Calculated properties

Zr4As5P3 (Pm, no. 6) by PET-OMAD-S (machine-learned potential) (remark: without LO-TO splitting) → highest Γ-point phonon frequency 342 cm^-1
Ti3GeO8 (Cmmm, no. 65), -2.4% equibiaxial strain in (010) by rigid-ion Morse (force field) → strain energy per atom 22.07 meV/atom, mean in-plane normal stress in the tension-positive convention -15.12 GPa
Ge2BiSbTe5 (Cm, no. 8) by PBE → lattice parameter a 13.78 Å, unit cell dimension b 6.164 Å, cell length c 9.729 Å, density ρ 6.218 g/cm³, ⟨dNN⟩ 2.853 Å, β angle of the conventional unit cell 133.9 degrees
AlInScN3 (P3m1, no. 156), ordered, space group P3m1, 25% unlike pairs by PET-OMAD-S (machine-learned potential) → transverse wave speed cT in a polycrystalline solid 4.557 km/s, Debye temperature (elastic) 684.0 K
Zr2N2O (P21/m, no. 11) by PBE → lattice parameter a 4.322 Å, unit cell dimension b 3.478 Å, cell length c 8.751 Å, density ρ 5.819 g/cm³, ⟨dNN⟩ 2.089 Å, β angle of the conventional unit cell 100.6 degrees
BiAuSe2 (P3m1, no. 156) by LDA (remark: doubtful: it includes the strain energy of another functional's geometry) → formation enthalpy 0.05 eV/atom
Sc2AlN3 (C2/m) by PET-MAD-S 1.6 (machine-learned potential) → lowest optical phonon frequency at Γ (imaginary shown as negative) 114.2 cm^-1
Cs4ZrSnI12 (R-3m), +1.5% biaxial strain in the (11-20) plane by PBE (remark: doubtful) → harmonic mean of the directional hole effective masses 1.035 m₀
Zn4CdO5 (I-4m2, no. 119) by r²SCAN → formation enthalpy -1.54 eV/atom
Ga2CaSb2 (R-3m, no. 166) by SCAN → density of electronic states g(E) within roughly 0.2 eV on either side of the Fermi level 0.061 states/eV per atom
Au2CuAg (P4/mmm, no. 123) by MS2 (remark: doubtful: it includes the strain energy of another functional's geometry) → formation enthalpy -0.04 eV/atom
MoSeS (P-3m1, no. 164), uniaxial [11-20] strain of -0.5% by rev-vdW-DF2 → cell volume per atom 19.1 Å³/atom
PdNi2TaTi2Ge3 (Amm2, no. 38), -1.5% equibiaxial strain in (001) by vdW-DF (remark: doubtful: the average over energy may be far from the value at the Fermi level itself, and can even change the other way) → density of electronic states g(E) within roughly 0.2 eV on either side of the Fermi level 0.595 states/eV per atom
InSc2Y4BN8 (Pm, no. 6) by PBE → density ρ 5.004 g/cm³, ⟨dNN⟩ 2.056 Å, lattice parameter a 5.938 Å, unit cell dimension b 3.459 Å, cell length c 11.11 Å, β angle of the conventional unit cell 96.40 degrees
SnSi2CGe2 (Imm2, no. 44) by PBE → formation enthalpy 0.40 eV/atom
KAgB2H8 (P3m1) by revPBE → calculated minimum direct band gap 3.558 eV
TiSiC2 (P3m1) by PET-MAD-S 1.6 (machine-learned potential) → cell volume per atom 11.7 Å³/atom
rock-salt ScN (Fm-3m, no. 225), uniaxial [110] strain of -2.4% by PBEsol → cell volume per atom 11.0 Å³/atom; vs expt.: unstrained ScN (Fm-3m): volume = 11.46 Å³/atom (diffraction)
MgTe (P63mc, no. 186) by WC → calculated minimum direct band gap 2.434 eV; vs expt.: MgTe (F-43m): band gap = 3.5 eV (quoted in the Experimental column of Table 1)
Na2F (P-3m1) by r²SCAN → cell volume per atom 19.2 Å³/atom
Pd2CoSi6 (Immm, no. 71), at the lattice parameters of CoNi2Si6 by LAK → D(EF) 0.125 states/eV per atom
HfSi7C8 (P3m1, no. 156) by RPBE → harmonic mean of the directional hole effective masses 0.829 m₀
wurtzite GaN (P63mc, no. 186) by PET-OMat-S (machine-learned potential) (remark: without LO-TO splitting) → highest Γ-point phonon frequency 670 cm^-1; vs expt.: highest zone-centre phonon = 692 cm⁻¹ (300 K, inelastic x-ray scattering)
Sb2Se2Te (R3m, no. 160), -1% equibiaxial strain in (0001) by PBE+D3(BJ) → strain energy per atom 1.540 meV/atom, mean in-plane normal stress in the tension-positive convention -0.878 GPa